DFT results

spinel cadmium aluminate by r2SCAN → V/N 10.5 Å³/atom
rock-salt sodium bromide by r2SCAN+D3(BJ)-ATM → V/N 25.7 Å³/atom [measured: volume 26.65 Å³/atom (305 K, diffraction)]
ordered SnSi1.5Ge0.5C2 in R3m, No. 160 by optB88-vdW → V/N 15.2 Å³/atom
Nb4ZrCN4 in R3m, No. 160, at p = 7.5 GPa by PBE → V/N 10.9 Å³/atom
Pt3N in P6322, No. 182 by PBEsol → V/N 13.4 Å³/atom
GePbC2 in R3m, No. 160 by RPBE → V/N 19.1 Å³/atom
1T-PtSe2 in P-3m1, +2.4% biaxial strain in the (0001) plane by LDA → V/N 19.5 Å³/atom [measured: unstrained PtSe2 (P-3m1): volume 20.18 Å³/atom (diffraction)]
Zr2TiSiO8 in I-4m2, No. 119, ε_biax = -1% in the (001) plane by PBE → V/N 11.7 Å³/atom
Fe4CoPdNi2 in Amm2, No. 38, ε_biax = +4.5% in the (001) plane by EAM (force field) (remark: doubtful: this method may have relaxed the cell to another structure than the given one) → V/N 12.2 Å³/atom
lanthanum tantalate in P-4m2, No. 115, at p = 3 GPa by PET-OMat-S (machine-learned potential) → V/N 12.5 Å³/atom [measured: LaTaO4 (Cmc21) at ambient pressure: volume 13.70 Å³/atom (diffraction)]
ordered Cd0.5Zn0.5S0.5Se0.5 in P3m1, No. 156 by CHGNet 0.3.0 (machine-learned potential) → V/N 24.9 Å³/atom
Ge2N2O in Cmc21, No. 36, ε_biax = +0.5% in the (001) plane by PBE → V/N 14.5 Å³/atom [measured: unstrained Ge2N2O (Cmc21): volume 13.68 Å³/atom (diffraction)]
Cd3HgZn2Te6 in Cm by PET-OMAD-S (machine-learned potential) → V/N 32.1 Å³/atom
titanium in Im-3m, No. 229, at p = 5 GPa by PBEsol → V/N 15.8 Å³/atom [measured: Ti (Im-3m) at ambient pressure: volume 17.68 Å³/atom (298 K, diffraction)]
ordered ScIn0.5Al0.5O3 in R3, No. 146, ordered R3 structure with 46% unlike-atom pairs by LDA → V/N 10.7 Å³/atom
OsFe5Pt2 in Cmmm, No. 65 by MACE-MPA-0 (machine-learned potential) → V/N 13.3 Å³/atom
PtLi in Pm-3m, No. 221 by optB86b-vdW → V/N 12.6 Å³/atom [measured: PtLi (P-6m2): volume 13.62 Å³/atom (diffraction)]
La2ScAlO6 in P4/mmm, No. 123, at p = 6 GPa by MACE-MPA-0 (machine-learned potential) → V/N 11.9 Å³/atom
ordered Hf0.5Ti0.5NbC2 in R3m, No. 160 by PBEsol → V/N 11.0 Å³/atom
Sc2AlN3 in Immm, No. 71 by PBEsol → V/N 10.3 Å³/atom
ordered Si0.5Ge0.5 in I-4m2, No. 119 by PBEsol → V/N 16.7 Å³/atom
ordered Sn0.25Si0.25Ge0.5 in C2/m, No. 12, ε_biax = -1% in the (001) plane by GFN1-xTB (tight binding) → V/N 25.2 Å³/atom
ordered Sb2Se1.5Te1.5 in Pm, No. 6 by LDA → V/N 29.4 Å³/atom
AlB2N3 in R32 by r2SCAN+rVV10 → V/N 9.9 Å³/atom
silver gallium telluride in R3m, No. 160 by LDA → V/N 24.0 Å³/atom [measured: AgGaTe2 (I-42d): volume 29.51 Å³/atom (diffraction)]
ordered Ta0.5Nb0.5N in P-6m2, No. 187, +3.6% axial strain in the [1-100] direction by WC → V/N 11.0 Å³/atom
Co2GeSi in P21/m by PBE → V/N 12.5 Å³/atom
TiNbMo4 in P2/m, No. 10, at p = 6 GPa by r2SCAN → V/N 15.6 Å³/atom
lithium hafnate in C2/m, No. 12, ε_biax = +2% in the (001) plane by PBEsol → V/N 10.9 Å³/atom
bismuth oxytelluride in I4/mmm, No. 139 by MACE-MPA-0 (machine-learned potential) → V/N 20.6 Å³/atom
cubic LaTiO3 in Pm-3m by r2SCAN+rVV10 → V/N 12.1 Å³/atom [measured: volume 12.05 Å³/atom (diffraction)]
PtNiSi2 in P21, +1% biaxial strain in the (001) plane by PBE → V/N 14.0 Å³/atom